Hg3Au2S4 (mercury gold sulfide) (C2/c) by r²SCAN+rVV10 → mean atomic volume 24.4 A^3/atom
TlGaTe2 (thallium gallium telluride) (I4/mcm) by HSEsol → mean atomic volume 29.9 A^3/atom; vs experiment: volume = 30.48 Å³/atom (diffraction)
α-AgF2 (Pbca) by DFT (r2SCAN) → largest atomic magnetic moment 0.48 Bohr magnetons, μ_0M 0.00 T, energy of the lowest non-ferromagnetic order relative to the ferromagnetic state -53 meV per magnetic atom; vs experiment: ordered moment = 0.7 μB (powder, for Ag, neutron diffraction)
Br6 F6 Ge1 S2 (R-3m) by r²SCAN+D4 → heat of formation -1.17 eV per atom
Li-Mg-Cu compound LiMgCu (I4mm) by DFT (r2SCAN) → D_calc 3.38 g cm⁻³, E_hull (compound itself excluded from the hull) 78 meV atom⁻¹, E_coh 2.40 eV per atom, DOS at E_F 0.34 per eV per atom
K4BaS3 (potassium barium sulfide) (P63/mmc) by r²SCAN+rVV10 → heat of formation -1.48 eV per atom
RbGdTiO4 (rubidium gadolinium titanium oxide) (P4/nmm) by DFT (PBE) → heat of formation -2.92 eV per atom
RbMgAlF6 (rubidium magnesium aluminum fluoride) (Imma) by DFT (r2SCAN) → G 41 GPa, modulus of elasticity 102 GPa
I1 O3 Rb1 (R3m) by r²SCAN+rVV10 → heat of formation -1.07 eV per atom
Al2 Sb2 Te3 Zn3 (Imm2) by hybrid DFT (HSE06) → theoretical bandgap energy 2.16 eV
full-Heusler Ru2TaAl by DFT (PBE) → D_calc 11.52 g cm⁻³, E_hull (compound itself excluded from the hull) -253 meV atom⁻¹, E_coh 7.00 eV per atom, DOS at E_F 0.03 per eV per atom
EuVO2N (P4/mmm) by DFT (r2SCAN) → mean atomic volume 11.2 A^3/atom
NiTeO3·H2O (Pmn21) by r²SCAN+U → largest atomic magnetic moment 1.71 Bohr magnetons, μ_0M 0.00 T, energy of the lowest non-ferromagnetic order relative to the ferromagnetic state -10 meV per magnetic atom
Ni5Be4B (P4/m) by DFT (r2SCAN) → mean atomic volume 8.5 A^3/atom
Mo9H11 (molybdenum hydride) (R-3m) by DFT (r2SCAN) → bulk modulus K 254 GPa
YFe4B (P6/mmm) by DFT (r2SCAN) → heat of formation -0.16 eV per atom
Li3YSb2 (lithium yttrium antimonide) (P-3m1), spin polarisation off by DFT (r2SCAN) → G 36.4 GPa, modulus of elasticity 86.5 GPa
NaCuFe2O4 (Pc) by DFT (r2SCAN) → largest atomic magnetic moment 3.49 Bohr magnetons, μ_0M 0.00 T, energy of the lowest non-ferromagnetic order relative to the ferromagnetic state -352 meV per magnetic atom
F2 I2 Ti1 (Immm) by r²SCAN+D4 → magnetic moment per atom 0.00 μB per atom
Y2MgSe4 spinel by r²SCAN+rVV10 → D_calc 4.42 g cm⁻³, E_hull (compound itself excluded from the hull) 7 meV atom⁻¹, E_coh 5.02 eV per atom
Y2Mg3Rh8Bi3 (Pm-3m) by DFT (r2SCAN) → magnetic moment per atom 0.11 μB per atom
Ge1 Te1 Y1 (P4/nmm) by DFT (PBE) → D_calc 6.27 g cm⁻³, E_hull (compound itself excluded from the hull) 98 meV atom⁻¹, E_coh 4.37 eV per atom, DOS at E_F 0.54 per eV per atom
InI3 (indium iodide) (R-3) by hybrid DFT (HSE06) → theoretical E_g (direct) 2.62 eV
Mn2NiCuAs2 (P-62m) by DFT (r2SCAN) → largest atomic magnetic moment 3.94 Bohr magnetons, μ_0M 0.00 T, absolute value of the spin polarization at E_F 0.0 %, energy of the lowest non-ferromagnetic order relative to the ferromagnetic state -113 meV per magnetic atom
spinel CoCr2O4 by r²SCAN+U → mean atomic volume 10.4 A^3/atom; vs experiment: volume = 10.34 Å³/atom (diffraction)
Cs2NaGaBr6 (cesium sodium gallium bromide) (Fm-3m) by r²SCAN+rVV10 → heat of formation -1.58 eV per atom
Rb2MgAu4Te4 (rubidium magnesium gold telluride) (C222) by r²SCAN+rVV10 → mean atomic volume 32.6 A^3/atom
O6 P2 Ti1 (R-3), gap: G0W0, wavelength: 589, thickness: 500 by r²SCAN+rVV10 with independent particles and G0W0's gap, at 589 nm → index of refraction at λ = 589 nm (if hν is below the direct bandgap) 1.89, optical birefringence at λ = 589 nm (provided ħω is below the direct bandgap) 0.042
Ac1 K1 O8 S2 (P-42m) by DFT (r2SCAN) → magnetic moment per atom 0.00 μB per atom
LiLuS2 (lithium lutetium sulfide) (R-3m) by hybrid DFT (HSE06) → magnetic moment per atom 0.00 μB per atom
β-MnGa2S4 by DFT (r2SCAN) → largest atomic magnetic moment 4.19 Bohr magnetons, μ_0M 0.00 T, energy of the lowest non-ferromagnetic order relative to the ferromagnetic state -8 meV per magnetic atom
LaNiIn2 (Cmcm) by DFT (r2SCAN) → D_calc 7.80 g cm⁻³, E_hull (compound itself excluded from the hull) 14 meV atom⁻¹, E_coh 3.86 eV per atom, DOS at E_F 0.60 per eV per atom